Calculated properties

compound, symmetry, case, lab value, functional, remark, result
scheelite-type BiAsO4, -, -, -, "AMSET without the carriers' screening of phonons (r²SCAN's bands fitted to HSE06's, with spin-orbit coupling)", -, "relative contribution of polar optical phonons to electron scattering in the pure crystal at 900 K 96 %; thermoelectric power factor (PF) anisotropy ratio, best/worst axis, with electron doping optimised for the best axis (AMSET, T = 900 K) 2.2; maximum n-type power factor along the best axis at 900 K (AMSET) 6.1 μW/(cm K²); electrical conductivity at an electron concentration of 10¹⁹ cm⁻³ and 900 K (AMSET) 4 S/cm; electron drift mobility μ computed using AMSET at a carrier density of 10¹⁹ cm⁻³ and 900 K 2 cm² V⁻¹ s⁻¹"
La2ReO5, I4/m, (121) surface, -, r²SCAN+rVV10, -, surface formation energy 1.23 J/m^2
Cd2GeO4, Pnma, -, Cd2GeO4 (amorphous): optical gap 3.4 eV, DFT-HSE06, -, computed energy gap 3.11 eV
CuMg5O6, C2/m, -, -, DFT-HSE06, without scattering by spins, "lattice thermal conductivity along the a axis at room temperature from the Boltzmann transport equation with HSE06 13.03 W/(m·K); lattice thermal conductivity along the b axis at room temperature from the Boltzmann transport equation with HSE06 14.54 W/(m·K); component of the lattice thermal conductivity tensor along c at room temperature (DFT-HSE06, BTE) 12.84 W/(m·K); HSE06-BTE average κ_lat at room temperature with no isotope scattering 14.09 W/(m·K); κph at room temperature along the most thermally conductive direction, from the BTE at the HSE06 level 14.69 W/(m·K)"
Mg3SeS2, P-3m1, temperature: 300, -, Boltzmann equation in r²SCAN+rVV10, -, "r²SCAN+rVV10 κl,avg at room temperature 6.28 W/(m·K); 300 K lattice thermal conductivity (LTC) in the lowest-κ direction from r2SCAN Boltzmann transport calculations 5.69 W/(m·K); κL,max/κL,min at room temperature (r2SCAN, BTE) 1.16; mean ratio of phonon line width to phonon frequency at room temperature (DFT-BTE, r2SCAN) 1.70 %; ratio of coherence conductivity κc to total lattice thermal conductivity κL at room temperature (BTE with the r2SCAN functional) 5.00 %"
Sr(SCN)2, C2/c, -, volume 19.12 Å³/atom (diffraction), r²SCAN+rVV10, -, volume 18.6 Å³ per atom
Y2Ir2Si, C2/m, spin-orbit: if heavy, -, "Eliashberg theory (on r²SCAN's linear response, with PBEsol's spin-orbit correction)", -, "r2SCAN superconducting coherence length in the clean limit, including any spin-orbit correction 606 nm; λ × mean-squared phonon energy from r2SCAN (SOC correction included, if any) 133 meV²"
Cu2CdSiTe2Se2, Fmm2, -, -, DD-r²SCANH with spin-orbit coupling, -, computed energy gap 1.07 eV
scheelite-type CaSeO4, -, -, -, G0W0 with spin-orbit coupling, -, computed energy gap 7.04 eV
Al2CS, I-42d, -, -, "AMSET without the carriers' screening of phonons (r²SCAN's bands fitted to HSE06's, with spin-orbit coupling)", -, "relative contribution of polar optical phonons to electron scattering in the pure crystal at 900 K 97 %; thermoelectric power factor (PF) anisotropy ratio, best/worst axis, with electron doping optimised for the best axis (AMSET, T = 900 K) 1.1; maximum n-type power factor along the best axis at 900 K (AMSET) 13.2 μW/(cm K²); electrical conductivity at an electron concentration of 10¹⁹ cm⁻³ and 900 K (AMSET) 48 S/cm; electron drift mobility μ computed using AMSET at a carrier density of 10¹⁹ cm⁻³ and 900 K 30 cm² V⁻¹ s⁻¹"
BaTa8O14, Pbam, -, -, DFT-HSE06, -, computed minimum direct energy gap 1.07 eV
Mg2HgF6, P4_2/mnm, (100) surface, -, DFT-r2SCAN, -, surface formation energy 0.59 J/m^2
stannite CuZn2GaSe4, I-42m, -, -, a fit to the RPA's screening (on r²SCAN's bands), -, inverse range of the dielectric screening 1.21 Å⁻¹
Y2TeSe2, Immm, -, -, HSE06+D3, -, computed minimum direct energy gap 2.45 eV; crystallographic density Dx 5.10 g/cm³; energy above the convex hull of competing phases 80 meV/atom
Mg14CdZnO16, P4/mmm, -, -, DFT-HSE06, -, crystallographic density Dx 4.18 g/cm³; energy above the convex hull of competing phases 38 meV/atom
C15 PrPt2, -, -, -, DFT-r2SCAN, 4f moments left out, net spin moment 0.00 Bohr magnetons per atom